Computed values

Within DFT (r2SCAN), Cd2PdRhLi4 in P-4m2 is found to have a volume per atom of 15.6 Å³ per atom.
Pu3CaRb2O12 in C2 was studied in DFT (r2SCAN), where its volume per atom equals 18.3 Å³ per atom.
K2Ga2O(BO3)2 in P321 was studied in DFT (r2SCAN), where its volume per atom equals 14.2 Å³ per atom. Experiment gives K2Ga2O(BO3)2 (P321) a volume of 14.15 Å³/atom (diffraction).
Within DFT (r2SCAN), Zn3Zr2Ca in P4/mmm is found to have a volume per atom of 20.0 Å³ per atom.
Within r2SCAN+rVV10, Ga2InTlI4 in P2/m is found to have a volume per atom of 37.7 Å³ per atom.
Within r2SCAN+rVV10, KHgCdCl5 in C2/c is found to have a volume per atom of 28.1 Å³ per atom.
Al3ZnSc3 in Imm2 was studied in DFT (r2SCAN), where its volume per atom equals 19.1 Å³ per atom.
Within DFT (r2SCAN), FeScSi in Pnma is found to have a volume per atom of 15.4 Å³ per atom.